DFT results

Al₆CoNi₃ in P3m1
functional: PET-OMat-S (machine-learned potential)
Hill-averaged shear modulus G_H: 80.54 GPa
Hill-averaged Young's modulus: 201.3 GPa
C11: 233.3 GPa
C12: 92.32 GPa
C13: 70.11 GPa
C33: 274.8 GPa

cadmium(II) telluride
functional: PBE+D3(BJ)
Hill-averaged shear modulus G_H: 12.44 GPa
Hill-averaged Young's modulus: 33.84 GPa
C11: 50.10 GPa
C12: 35.54 GPa
C44: 17.81 GPa
expt.: shear modulus 14.2 GPa, Young's modulus 36.5 GPa (polycrystal, 298 K, hot-pressed), C11 53.5 GPa (cubic), C12 36.5 GPa (zinc blende), C44 20 GPa (single crystal)

TiTaO₄ in P2₁/c
functional: MACE-MPA-0 (machine-learned potential)
Hill-averaged shear modulus G_H: 83.09 GPa
Hill-averaged Young's modulus: 222.4 GPa

Sc₃C₂Br in P3̄m1
functional: SevenNet-0 (machine-learned potential)
Hill-averaged shear modulus G_H: 47.02 GPa
Hill-averaged Young's modulus: 121.7 GPa
C11: 212.6 GPa
C12: 74.27 GPa
C13: 40.81 GPa
C33: 164.8 GPa

germanium in Ia3̄
functional: SevenNet-l3i5 (machine-learned potential)
Hill-averaged shear modulus G_H: 13.49 GPa
Hill-averaged Young's modulus: 37.15 GPa
relative energy (diamond lattice taken as zero): 107.2 meV/atom
expt.: Ge (Fd-3m): shear modulus 54.8 GPa, Young's modulus 132 GPa

HfGeSi4N8 in F-43m
functional: GFN1-xTB (tight binding)
Hill-averaged shear modulus G_H: 104.5 GPa
Hill-averaged Young's modulus: 265.8 GPa
C11: 305.0 GPa
C12: 137.5 GPa
C44: 121.3 GPa

Fe₂Mn in Cmmm
functional: MEAM (force field)
Hill-averaged shear modulus G_H: 76.41 GPa
Hill-averaged Young's modulus: 197.2 GPa

TaFe3 in Fm-3m
functional: MACE-MPA-0 (machine-learned potential)
Hill-averaged shear modulus G_H: 75.98 GPa
Hill-averaged Young's modulus: 202.0 GPa
C11: 264.1 GPa
C12: 163.6 GPa
C44: 100.2 GPa
Poisson's ratio from the Hill-averaged bulk and shear moduli: 0.329

SiNbCN in P4/mmm
functional: MACE-MPA-0 (machine-learned potential)
Hill-averaged shear modulus G_H: 78.35 GPa
Hill-averaged Young's modulus: 212.2 GPa
C11: 402.4 GPa
C12: 138.5 GPa
C13: 199.2 GPa
C33: 303.4 GPa

Sc₃GaZn₂O₈ in Cm
functional: SevenNet-l3i5 (machine-learned potential)
Hill-averaged shear modulus G_H: 58.25 GPa
Hill-averaged Young's modulus: 155.1 GPa
Poisson's ratio from the Hill-averaged bulk and shear moduli: 0.331
aggregate compressional wave velocity V_P: 7.135 km s⁻¹
S-wave velocity of the polycrystalline material: 3.585 km s⁻¹
θ_D^el: 521.0 K

rhombohedral molybdenum(IV) sulfide
functional: SevenNet-l3i5+D3(BJ) (machine-learned potential)
Hill-averaged shear modulus G_H: 31.50 GPa
Hill-averaged Young's modulus: 81.62 GPa
C11: 198.8 GPa
C12: 84.75 GPa
C13: 19.41 GPa
C33: 67.56 GPa
expt.: C33 48.32 GPa (3-layer polytype, Raman interlayer breathing modes); MoS2 (phase not stated): Young's modulus 270 GPa (ultrathin 2D layer)

ordered Ta₀.₅Nb₀.₅As₀.₂₅P₀.₇₅ in C2
functional: PET-OMAD-S (machine-learned potential)
Hill-averaged shear modulus G_H: 95.88 GPa
Hill-averaged Young's modulus: 244.9 GPa

Co₄LuP₂ in P4₂/mnm
functional: SevenNet-l3i5 (machine-learned potential)
Hill-averaged shear modulus G_H: 69.95 GPa
Hill-averaged Young's modulus: 187.2 GPa
C11: 245.2 GPa
C12: 158.2 GPa
C13: 161.8 GPa
C33: 286.7 GPa

rhombohedral graphite (carbon), started as R-3m (form 1)
functional: rVV10
Hill-averaged shear modulus G_H: 113.0 GPa
Hill-averaged Young's modulus: 273.1 GPa
C11: 1037 GPa
C12: 182.0 GPa
C13: -4.06 GPa
C33: 42.18 GPa
expt.: C (diamond, Fd-3m): shear modulus 532.6 GPa (single crystal, GHz-ultrasonic interferometry), Young's modulus 1200 GPa (natural diamond)

Ni₃Pd₃GeSi₂ in P6̄
functional: PET-OMat-S (machine-learned potential)
Hill-averaged shear modulus G_H: 58.09 GPa
Hill-averaged Young's modulus: 156.7 GPa
C11: 244.4 GPa
C12: 134.2 GPa
C13: 150.5 GPa
C33: 198.3 GPa

Sn2Si3C5 in Cm
functional: MACE-MPA-0 (machine-learned potential)
Hill-averaged shear modulus G_H: 106.9 GPa
Hill-averaged Young's modulus: 267.2 GPa

caesium hexafluorotitanate in P3̄m1
functional: PET-MAD-S 1.6 (machine-learned potential)
Hill-averaged shear modulus G_H: 12.89 GPa
Hill-averaged Young's modulus: 33.46 GPa
C11: 52.06 GPa
C12: 23.40 GPa
C13: 18.01 GPa
C33: 33.35 GPa

Pt₂AlCuF₁₂ in P1̄
functional: PET-MAD-S 1.6 (machine-learned potential)
Hill-averaged shear modulus G_H: 25.10 GPa
Hill-averaged Young's modulus: 61.66 GPa
Poisson's ratio from the Hill-averaged bulk and shear moduli: 0.229
aggregate compressional wave velocity V_P: 3.421 km s⁻¹
S-wave velocity of the polycrystalline material: 2.029 km s⁻¹
θ_D^el: 291.7 K

ScGe₃B₃ in R3m
functional: PET-OMat-S (machine-learned potential)
Hill-averaged shear modulus G_H: 20.59 GPa
Hill-averaged Young's modulus: 57.25 GPa
C11: 126.2 GPa
C12: 79.08 GPa
C13: 39.69 GPa
C33: 220.1 GPa

Ba2TiSnO6 in P4/mmm
functional: MACE-MPA-0 (machine-learned potential)
Hill-averaged shear modulus G_H: 89.69 GPa
Hill-averaged Young's modulus: 223.1 GPa
C11: 254.5 GPa
C12: 87.32 GPa
C13: 89.51 GPa
C33: 264.4 GPa

WHf₂C₃ in I4/mmm
functional: PET-OMat-S (machine-learned potential)
Hill-averaged shear modulus G_H: 178.4 GPa
Hill-averaged Young's modulus: 435.1 GPa
C11: 479.3 GPa
C12: 183.0 GPa
C13: 103.5 GPa
C33: 589.4 GPa

lead dibromide in P3m1
functional: rVV10
Hill-averaged shear modulus G_H: 7.48 GPa
Hill-averaged Young's modulus: 19.79 GPa
C11: 31.06 GPa
C12: 15.18 GPa
C13: 14.37 GPa

zinc-blende Si₀.₅Ge₀.₅
functional: PET-MAD-S 1.6 (machine-learned potential)
Hill-averaged shear modulus G_H: 47.42 GPa
Hill-averaged Young's modulus: 118.3 GPa
relative energy E_rel (reference: P3̄m1 structure): -13.22 meV/atom

CuGaSTe in Aem2
functional: PET-MAD-S 1.6 (machine-learned potential)
Hill-averaged shear modulus G_H: 27.46 GPa
Hill-averaged Young's modulus: 71.67 GPa
highest Γ-point phonon frequency of the simulation cell: 317.8 cm⁻¹
relative energy E_rel (reference: I212121 ordering): 34.25 meV/atom